Simulation summary

Within DFT-LDA, a sheet of In4Se3S [Cm] (1 layer) is found to have a reciprocal of the direction-averaged inverse hole effective mass of 3.304 mₑ.
Within revPBE, Al5InAs6(010) surface [Cm] (12.2 Å thick film) (remark: doubtful: it includes the strain energy of another functional's geometry) is found to have a γ_surf of 0.64 J/m^2.
Ga2AlAsSb2(100) surface [Imm2] (8.5 Å thick film) was studied in revPBE, where its electron affinity χ equals 3.89 eV.
Within GGA-PBE, the (100) surface of HfCoNiSi2 [I-4m2] (5.6 Å film) is found to have a D(E) averaged from about 0.2 eV below to about 0.2 eV above E_F of 0.959 states/eV per atom, a DOS spin polarization near E_F of -3.98 % and a highest spin magnetic moment among all atomic sites of 0.186 μ_B.
Within GGA-PBE, B1 titanium monocarbide(001) surface (10.8 Å thick film) is found to have a calculated energy gap of 0.00 eV.
Within GGA-PBEsol, a 2D sheet of HfSn2S3Se3 (remark: doubtful) is found to have an ionization potential of 6.09 eV.
Sc5InN6 [P2/m] was studied in GGA-PBE, where its a-axis lattice constant equals 5.576 Å, its cell parameter along the b axis equals 3.223 Å and its lattice constant c equals 7.873 Å.
InGaAlPAs2 [Pm] was studied in GGA-PBEsol, where its effective mass of electrons equals 0.06 mₑ.
Within r2SCAN+SOC, Mg3Zn2HgO6(100) surface [C2] (14.7 Å thick film) is found to have an ionization potential of 6.10 eV.
Pb substituting for Sb (site 1 of 2) in hexagonal GeSb4Te7 [P-3m1] (1 in 16) was studied in DFT-LDA (remark: doubtful: it includes the strain energy of another functional's geometry), where its ΔE_sub equals -0.39 eV.
Within r2SCAN+D3(BJ), a 2D sheet of HfSnSeS3 is found to have an electron affinity χ of 6.19 eV.
Nb(W)[0] in NbWSe4 [P-6m2] (supercell size: 24 atoms) was studied in PBE+D3(BJ) (remark: doubtful), where its D(E) averaged from about 0.4 eV below to about 0.4 eV above E_F equals 0.524 states/eV per atom.
Within GGA-PBE, Cs2BrI [P4/mmm] is found to have a calculated minimum direct band gap of 3.850 eV.
Within DFT-LDA, a neutral S vacancy in 1T-TiS2 [P-3m1] (under +3% of biaxial strain in the (0001) plane, 27-atom cell, S-rich) is found to have a formation enthalpy of 2.13 eV.
Within GGA-PBEsol, a slab model of the (001) surface of nickel monoboride (approximately 9 Å thick, with Al on the outermost B sites) is found to have a D(E) averaged from about 0.2 eV below to about 0.2 eV above E_F of 0.429 states/eV per atom.
Within PBE0@PBE, a sheet of Bi2Sb2SeTe5 (remark: doubtful) is found to have an electron affinity χ of 4.12 eV.
AuIn2Sn2(010) surface [Fmm2] (7.3 Å thick film) was studied in GGA-PBE, where its workfunction equals 4.24 eV.
The (010) surface of Zn4SSeTe2 [Cm] (4.2 Å film) was studied in SevenNet-l3i5 (machine-learned potential), where its γ_surf equals 0.19 J/m^2.
Si(N) (site 1 of 2) in Ti4N4SO [Cm] (site fraction 1/12) was studied in GGA-PBEsol (remark: doubtful: it includes the strain energy of another functional's geometry), where its ΔE_sub equals 0.73 eV.
A slab model of the (110) surface of zinc tin antimonide (approximately 9 Å thick, with P on the outermost Sb sites) was studied in HSE06@PBE, where its calculated minimum direct band gap equals 0.939 eV.
Nb2Mo3(110) surface [I4/mmm] (6.7 Å thick film) was studied in r²SCAN, where its D(E) averaged from about 0.2 eV below to about 0.2 eV above E_F equals 1.039 states/eV per atom.
Within AM05, indium sesquioxide [P3121] is found to have a mean atomic volume of 12.5 A^3/atom. As measured, In2O3 (R-3c) has a volume of 12.61 Å³/atom (diffraction).
V(Mn)[0] in TaMnB4 [R3m] ((0001)-oriented, in-plane biaxial strain of +1%, supercell size 24 atoms) was studied in GGA-PBEsol, where its D(E) averaged from about 0.4 eV below to about 0.4 eV above E_F equals 0.401 states/eV per atom, its DOS spin polarization near E_F equals 4.06 %, its total spin moment per cell equals 0.320 μ_B and its highest spin magnetic moment among all atomic sites equals 0.123 μ_B.
Within DFT-LDA, Zn2SnGeO6 [R3] is found to have an effective mass of electrons of 0.19 mₑ.
Within GGA-PBEsol, Sn8Ge4Pb3Si [P3m1] is found to have an E_f of 0.16 eV atom⁻¹.
Within r²SCAN, the (010) surface of alpha-V2O5 [Pmmn] (17.3 Å film) is found to have an electron affinity χ of 5.62 eV. Experiment gives V2O5 (Pmmn) an electron affinity of 6.46 eV.
ordered Sn0.5Ge0.5O2 [Cmmm] was studied in MACE-MPA-0 (machine-learned potential), where its compression modulus equals 190 GPa.
TaSi3C4 [P3m1] was studied in GGA-PBEsol, where its mean atomic volume equals 11.3 A^3/atom.
Within GGA-PBEsol, AgSi4(100) surface [Fmmm] (9.8 Å thick film) is found to have a workfunction of 4.55 eV.
Sn(Sc) in scandium oxysulphide [P63/mmc] (site fraction 1/12) was studied in HSE, where its calculated largest energy gap near the Fermi level equals 1.500 eV and its calculated occupied-unoccupied gap equals 0.000 eV.
V(Si)[0] (site 1 of 2) in ordered Ge0.25Si0.75O2 [C2] (supercell size: 24 atoms, reference: pure elements) was studied in GGA-PBEsol, where its formation enthalpy equals 15.96 eV.
Mg(Al)[0] in MgAl2SiO6 [P-3m1] (supercell size: 40 atoms, reference: pure elements) was studied in r2SCAN+D4 (remark: doubtful: it includes the strain energy of another functional's geometry), where its formation enthalpy equals 3.20 eV.